cubic Heusler Mn3Ge
functional: DFT-PBEsol
remark: doubtful
mean density of states in a window of roughly ±0.2 eV centred on E_F: 0.735 states/eV per atom
mean Fermi speed: 1.910 10⁵ m/s
spin polarization near E_F: 86.55 %
maximum site-projected spin moment: 2.570 Bohr magnetons
lab value: Mn3Ge (hexagonal, breathing kagome, P63/mmc): ordered moment 2.2 μB (for Mn, 10 K, polarized neutron diffraction)

Ga5NAs3Sb in R3m
functional: hybrid DFT (HSE06)
mean density of states in a window of roughly ±0.2 eV centred on E_F: 0.060 states/eV per atom

rhombohedral Rh2Pt3Cu2 in R3m, at 16 GPa
functional: DFT (r2SCAN)
mean density of states in a window of roughly ±0.2 eV centred on E_F: 1.125 states/eV per atom

Ru3Ir2Ni2 in R-3m, +1% biaxial strain in the (10-10) plane
functional: DFT-PBEsol
mean density of states in a window of roughly ±0.2 eV centred on E_F: 1.292 states/eV per atom
E(ε) − E(0): 4.999 meV per atom
mean in-plane normal stress in the tension-positive convention: 6.015 GPa